First-principles data

Compound  Space group  Method  Bulk modulus K [GPa]  lab value
monoclinic ordered Mg3In0.5Ga1.5  No. 11  r²SCAN  49  -
hexagonal Bi2CoZr6  No. 189  r²SCAN  113  -
rhombohedral BiCdAs  No. 160  r2SCAN+rVV10  46  -
triclinic V2Cu3O8  No. 2  r2SCAN+U  92  bulk modulus = 52 GPa (high-pressure synchrotron X-ray diffraction)
tetragonal InMnCuSe3  No. 81  r2SCAN+rVV10  61  -
rhombohedral CrAlO3  No. 148  r2SCAN+U  244  -
tetragonal Ga5CoTb  No. 123  PBEsol  99  -
monoclinic Ni3Fe7  No. 12  r²SCAN  186  -
orthorhombic Rh5W  No. 63  r²SCAN  299  -
monoclinic Mn3Se4O12  No. 14  r2SCAN+U+rVV10  37  -
orthorhombic Sc5Si2Te2  No. 63  r²SCAN  66  -
tetragonal ordered Hg0.5Zn0.5Se  No. 115  r2SCAN+rVV10  60  -
cubic Ti4Mg3CaO12  No. 204  r2SCAN+U  208  -
MnPt12In3  P4/mmm  r²SCAN  220  -
orthorhombic IrSnO4  No. 65  r²SCAN  237  -
orthorhombic Co4Zr3Ge2Si2  No. 71  r²SCAN  162  -
monoclinic Mg3K2S4  No. 13  r²SCAN  26  -
orthorhombic PdCuSbS3  No. 19  r2SCAN+rVV10  61  -
Y6Al2N  Fm-3m  r²SCAN  64  -
α-V4As3  -  r²SCAN  99  -
hexagonal Y6Ca2BaO12  No. 174  r²SCAN  127  -
monoclinic TlTeI3  No. 14  r2SCAN+rVV10  14  -
orthorhombic Al6Fe5Mn  No. 65  r²SCAN  133  -
rhombohedral Sc2C  No. 166  r²SCAN  85  -